BaSrMnTeO6 in #216 | HSE12s (remark: not the ground state) | transverse sound velocity vt of the polycrystalline aggregate 3.408 km/s | Debye temperature derived from elastic moduli 476.8 K
VMn3Ga2C2 in #156 | PET-OMat-S (machine-learned potential) | formation enthalpy -0.3 eV atom⁻¹
MoNi2 in #227 | PET-OMat-S (machine-learned potential) | volume 12 Å³ per atom
In3B2AsSb4 in #160 | r2SCAN meta-GGA | DOS within ~0.2 eV of EF 0.091 states/eV per atom
Ta2W3Mo2 in #166 | r²SCAN+SOC | DOS within ~0.2 eV of EF 0.373 states/eV per atom
Na2YAgI5Br in #1 | HSE06 hybrid DFT | formation enthalpy -1.4 eV atom⁻¹
Sc6AgAuIn4 in I4/mmm | DFT (PBEsol) | DOS within ~0.4 eV of EF 0.841 states/eV per atom | GH 35.14 GPa | isotropic Young's modulus in the Voigt–Reuss–Hill (VRH) scheme 92.22 GPa | elastic stiffness constant C11 140.4 GPa | elastic stiffness constant C12 29.44 GPa | elastic stiffness constant C13 74.80 GPa
Ga5P4Sb in R3m, at 1.5 GPa | vdW-DF-C09 (remark: doubtful: the gap is so narrow that the bands may be crossed or inverted) | theoretical band gap 0.0 eV
AlZr3 in #194 | HSE06 hybrid DFT | DOS within ~0.2 eV of EF 0.467 states/eV per atom
ScGaN2 in #10, +2.4% biaxial strain parallel to (100) | PET-OMAD-S (machine-learned potential) | lowest zone-center optical phonon frequency (negative if imaginary) -34.75 cm^-1
4H-SiC in P63mc, -1% biaxial strain in the (11-20) plane | GFN1-xTB (tight binding) | volume 11 Å³ per atom; vs experimental value: unstrained SiC (24-layer polytype, R3m): volume = 10.37 Å³/atom (diffraction)
Bi12SnO20 in I23 | DFT (PBEsol) | ε(0) 34